First-principles data

MgGaAlO4 (No. 160), +2.4% biaxial strain in the (11-20) plane | PBEsol | a-axis length: 3.185 Å | cell parameter along the c axis: 25.93 Å | crystal density: 4.147 g/cm3 | mean nearest-neighbour (NN) spacing: 1.933 Å | shortest O nearest-neighbour distance: 1.817 Å | maximum first-shell bond length around oxygen: 2.151 Å
SiNb2N3 (No. 164) | PBE | a-axis length: 2.860 Å | cell parameter along the c axis: 16.63 Å | crystal density: 7.215 g/cm3 | mean nearest-neighbour (NN) spacing: 2.072 Å | shortest N nearest-neighbour distance: 1.927 Å | maximum first-shell bond length around nitrogen: 2.203 Å
NbScSi2 (No. 31) | PBE | a-axis length: 3.688 Å | b: 6.948 Å | cell parameter along the c axis: 5.172 Å | crystal density: 4.863 g/cm3 | mean nearest-neighbour (NN) spacing: 2.542 Å
magnesium germanium nitride (No. 160), +2% biaxial strain in the (0001) plane | PBE | a-axis length: 3.299 Å | cell parameter along the c axis: 16.21 Å | crystal density: 4.074 g/cm3 | mean nearest-neighbour (NN) spacing: 1.910 Å | shortest Mg nearest-neighbour distance: 2.033 Å | maximum first-shell bond length around magnesium: 2.164 Å; vs observed: unstrained MgGeN2 (Pna21): density 4.41 g/cm³ (X-ray density, X-ray powder diffraction)
Sn3AgAu (No. 5), +1.5% uniaxial strain along [100] | r²SCAN | a-axis length: 11.95 Å | b: 6.388 Å | cell parameter along the c axis: 6.277 Å | crystal density: 9.187 g/cm3 | mean nearest-neighbour (NN) spacing: 2.826 Å | shortest Au nearest-neighbour distance: 2.772 Å
Si4GeC3 (No. 215), -2% uniaxial strain along [111] | PBE | a-axis length: 4.665 Å | crystal density: 3.616 g/cm3 | mean nearest-neighbour (NN) spacing: 1.985 Å | shortest Ge nearest-neighbour distance: 2.201 Å | maximum first-shell bond length around germanium: 2.211 Å | strain averaged over the two transverse directions: 0.351 %
Mo7WN8 (No. 156), -0.5% biaxial strain in the (0001) plane | r²SCAN | a-axis length: 5.710 Å | cell parameter along the c axis: 5.659 Å | crystal density: 10.06 g/cm3 | mean nearest-neighbour (NN) spacing: 2.138 Å | shortest N nearest-neighbour distance: 2.111 Å | maximum first-shell bond length around nitrogen: 2.215 Å
TaCrS4 (No. 187), at 1 GPa | rev-vdW-DF2 | a-axis length: 3.182 Å | cell parameter along the c axis: 11.87 Å | crystal density: 5.764 g/cm3 | mean nearest-neighbour (NN) spacing: 2.385 Å | shortest Cr nearest-neighbour distance: 2.325 Å | maximum first-shell bond length around chromium: 2.325 Å
NiNdAs (No. 194) | PBE | a-axis length: 4.125 Å | cell parameter along the c axis: 16.13 Å
AuRbO2 (No. 63), +1.6% biaxial strain in the (001) plane | PBEsol | a-axis length: 4.802 Å | b: 12.29 Å | cell parameter along the c axis: 6.006 Å | crystal density: 5.894 g/cm3 | mean nearest-neighbour (NN) spacing: 2.213 Å | shortest Rb nearest-neighbour distance: 2.828 Å; vs observed: AuRbO2 (Cmcm): a = 4.56, b = 12.3, c = 5.96 Å (on the paper's own axes); unstrained AuRbO2 (KCuO2 type, Cmcm): density 6.2 g/cm³ (X-ray diffraction)
beta-Cu2P2O7 (C2/m) | PBEsol | a-axis length: 6.970 Å | b: 8.126 Å | cell parameter along the c axis: 4.587 Å | crystal density: 4.105 g/cm3 | mean nearest-neighbour (NN) spacing: 1.603 Å | conventional unit-cell parameter β: 110.4 deg; vs observed: Cu2P2O7 (C2/c): density 4.15 g/cm³
InGaAl2N4 (P3m1), -2% biaxial strain in the (0001) plane | PBE | a-axis length: 3.185 Å | cell parameter along the c axis: 10.77 Å | crystal density: 5.166 g/cm3 | mean nearest-neighbour (NN) spacing: 1.931 Å | shortest Al nearest-neighbour distance: 1.873 Å | maximum first-shell bond length around aluminum: 1.932 Å